Simulation summary

MgCdZn2S4 [Cm], (001)-plane biaxial strain: +2.4% / r²SCAN / lowest optical-branch frequency at the BZ center (negative for an imaginary mode): 60.94 cm^-1 / ⟨ε_∞⟩: 4.998 / long-wavelength index of refraction (isotropic average): 2.236
GaAl3P3Sb [Cm] / HSE06 / mean atomic volume: 22.5 Å³ per atom
Ta5Mo3 [P4/mmm] / PBEsol / theoretical energy band gap: 0.00 eV
MnAg2AuS4 [I-42m], +1% equibiaxial strain in (001), other strain components zero / LDA / density of states N(E) averaged over approximately E_F ± 0.2 eV: 0.479 states/eV per atom / spin polarization around the Fermi energy: 63.03 % / maximum spin magnetic moment on a single atom: 2.322 Bohr magnetons
GaBP2 [R3m] / GW (G0W0 from r2SCAN) / theoretical direct gap E_g,dir: 2.140 eV
La2PdCuGe2 [P-6m2] / optB88-vdW (remark: doubtful: it includes the strain energy of another functional's geometry) / E_form: -0.79 eV per atom
ZrTi5C6 [P-3m1] / MS-B86bl (remark: doubtful: it includes the strain energy of another functional's geometry) / E_form: -0.88 eV per atom
RbLiO [P4/nmm] / AK13 / electron effective mass m*: 0.79 mₑ
CeCoIrGe2 [I-4m2] / PBEsol / volumetric mass density: 10.64 g cm⁻³ / mean NN distance: 2.545 angstrom / unit cell dimension a: 4.031 angstrom / c: 10.31 angstrom / average nearest-neighbor distance at the 16-coordinate Ce site: 3.196 angstrom
AuCu3Zn4 [P4/mmm] / PET-OMat-S (machine-learned potential) / Hill-averaged shear modulus G_H: 27.34 GPa / isotropic Young's modulus in the Voigt–Reuss–Hill (VRH) scheme: 75.81 GPa / elastic tensor component C11: 144.8 GPa / elastic tensor component C12: 81.11 GPa / elastic tensor component C13: 108.4 GPa / elastic tensor component C33: 116.8 GPa
BaPt2As [I-42d], uniaxial [110] strain of -3%, laterally clamped / LDA (remark: doubtful) / strain energy per atom: 7.603 meV per atom
BaSr3Zn4O8 [Pm] / r²SCAN (remark: doubtful) / m_h* (harmonic average over directions): 1.742 mₑ
Sr2Cr3As2O2 [I-4m2], at 4 gigapascals / LDA+U / magnetic moment per atom: 0.35 μB/atom
Ba2TlSbO6 [I4/m], at 4 GPa / HSE06 / unit cell dimension a: 5.847 angstrom / c: 8.409 angstrom / volumetric mass density: 8.051 g cm⁻³ / mean NN distance: 2.153 angstrom / minimum first-shell coordination distance d_min of O: 1.974 angstrom / largest O–ligand distance in the first coordination shell: 2.200 angstrom
KNaTeBr6 [P312], uniaxially strained by -0.5% along [11-20] / PET-OMat-S (machine-learned potential) / mean atomic volume: 38.9 Å³ per atom
Ga3BP4 [P-4m2] / r²SCAN / unit cell dimension a: 3.667 angstrom / c: 10.65 angstrom / volumetric mass density: 3.986 g cm⁻³ / mean NN distance: 2.242 angstrom
Ga2NP [P-4m2] / DSH / theoretical energy band gap: 1.51 eV
RhNiCuAl3 [Amm2] / MACE-MPA-0 (machine-learned potential) / mean atomic volume: 13.3 Å³ per atom
SrAuIn2Ge [I4mm] / r²SCAN (remark: without LO-TO splitting) / highest optical phonon frequency at Γ: 199 cm^-1
NaInZrF6 [P312], at the lattice parameters of NaInTiF6 / r²SCAN / lowest optical-branch frequency at the BZ center (negative for an imaginary mode): 13.38 cm^-1 / ⟨ε_∞⟩: 2.491 / long-wavelength index of refraction (isotropic average): 1.578 / birefringence (n_e − n_o): 0.030
ZrRu2Si [Fm-3m], at 1.5 gigapascals / LC-ωPBE / theoretical direct gap E_g,dir: 5.206 eV
BaGa2Po4 [I422] / PET-MAD-S 1.6 (machine-learned potential) / mean atomic volume: 38.0 Å³ per atom
CdHgZn2Te4 [P-4m2] / SevenNet-l3i5 (machine-learned potential) / elastic tensor component C44: 21.96 GPa / Poisson's ratio (Voigt–Reuss–Hill average): 0.327 / longitudinal sound speed in the polycrystalline material: 3.131 km/s / aggregate shear-wave velocity V_S: 1.588 km/s / Debye temperature from elastic constants: 165.3 K
sodium hydrosulfide [R3m] / HSEsol / theoretical energy band gap: 4.22 eV
La2ZrTiGe2 [Immm] / PET-OMat-S (machine-learned potential) (remark: without LO-TO splitting) / highest optical phonon frequency at Γ: 219 cm^-1
Ti5Nb [Cmmm] / PBEsol (remark: without LO-TO splitting) / highest optical phonon frequency at Γ: 231 cm^-1
V8Pd [I4/mmm] / PBEsol / elastic tensor component C33: 295.2 GPa / elastic tensor component C44: 56.61 GPa / Poisson's ratio (Voigt–Reuss–Hill average): 0.353 / longitudinal sound speed in the polycrystalline material: 6.367 km/s / aggregate shear-wave velocity V_S: 3.038 km/s / Debye temperature from elastic constants: 431.7 K
SnB2TiS6 [R-3], (0001)-plane biaxial strain: -0.5% / LDA (remark: without LO-TO splitting) / highest optical phonon frequency at Γ: 838 cm^-1
famatinite (Cu3SbS4), (100)-plane biaxial strain: +1.6% / PBEsol (remark: without LO-TO splitting) / highest optical phonon frequency at Γ: 301 cm^-1 [lab value: Cu3SbS4 (I-42m): highest zone-centre phonon 340 cm⁻¹ (nanostructure, micro-Raman)]
SnHf2S2Se4 [C2] / B1WC / theoretical direct gap E_g,dir: 1.319 eV
SrHg2O3 [Immm] / WC / density of states N(E) averaged over approximately E_F ± 0.2 eV: 0.222 states/eV per atom
MgIr2Ga [P4/mmm], (100)-plane biaxial strain: +0.75% / HSE06 / mean atomic volume: 14.1 Å³ per atom